crystal & space group & case & theory & result & observed \\
\hline
tetragonal AsMgNa & P4/nmm, no. 129 & - & PBE0@PBE & theoretical band gap E_g 2.29 eV & - \\
In2NAs & R3m & +2% uniaxial strain along [0001], other dimensions held & r2SCAN & near-Fermi-level density of states (DOS, window half-width ≈ 0.2 eV) 0.141 states/eV per atom; E_strained − E_unstrained 3.961 meV atom⁻¹; uniaxial stress (tension positive) 3.032 GPa & - \\
demicheleite-(Br) (BiBrS) & Pnma, no. 62 & (100) biaxial strain, ε = -3% & PBE+D3(BJ) & theoretical minimum direct energy gap 2.095 eV & BiBrS (Pnma): smallest direct gap 2.25 eV (nanostructure, optical absorption) \\
HfZrTiN3 & P-6m2 & +0.5% biaxial strain in the (0001) plane & PBE & near-Fermi-level density of states (DOS, window half-width ≈ 0.4 eV) 0.300 states/eV per atom; E_strained − E_unstrained 0.944 meV atom⁻¹; avg. in-plane stress (+ = tension) 2.960 GPa & - \\
tetragonal AuMn2Zn & P4/mmm, no. 123 & - & PBEsol & formation energy from the elements 0.10 eV/atom & - \\
Pb2NbZrO6 & Fm-3m & - & r2SCAN+rVV10 & average volume per atom 13.8 Å³/atom & - \\
cubic InLi2Pb & Fm-3m, no. 225 & (001) biaxial strain, ε = +2% & PBEsol & E_strained − E_unstrained 2.128 meV atom⁻¹; avg. in-plane stress (+ = tension) 0.818 GPa & - \\
zinc-blende CHf & - & - & SevenNet-0 (machine-learned potential) & B_0 162 GPa & CHf (rock salt, Fm-3m): bulk modulus 243 GPa (single crystal, from measured single-crystal elastic constants) \\